Within r2SCAN, Cu8As2P (Immm) is found to have a volume of 13.2 Å³ per atom.
CaCuTe3Y (Cmcm, No. 63) was studied in r2SCAN+rVV10, where its volume equals 28.1 Å³ per atom.
Within r2SCAN, Fe2Zn3 (I4/mmm, No. 139) is found to have a volume of 12.8 Å³ per atom.
Within r2SCAN, Fe3PtRh4 (Pmma, No. 51) is found to have a volume of 13.6 Å³ per atom.
Within r2SCAN+rVV10, C4H6N4 (C2/c, No. 15) is found to have a volume of 8.4 Å³ per atom. In the lab, it shows a volume of 8.98 Å³/atom (153 K, diffraction).
Within r2SCAN, Rh2SnSb (Pmn21) is found to have a volume of 18.5 Å³ per atom.
In2RhSc (I4/mmm, No. 139) was studied in r2SCAN, where its volume equals 19.7 Å³ per atom.
Within r2SCAN+U+rVV10, C4H10CoKN2O7 (P2/c) is found to have a volume of 9.5 Å³ per atom. In experiments on it, the volume is 9.81 Å³/atom (173 K, diffraction).
Au8Sc (I4/mmm, No. 139) was studied in r2SCAN, where its volume equals 17.8 Å³ per atom.
Within r2SCAN, Zn2Ga3Al2 (Immm) is found to have a volume of 17.2 Å³ per atom.
Cu3Ga7 (Im-3m, No. 229) was studied in r2SCAN, where its volume equals 15.8 Å³ per atom.
BaBrH3Sr (P3m1, No. 156) was studied in r2SCAN, where its volume equals 20.0 Å³ per atom.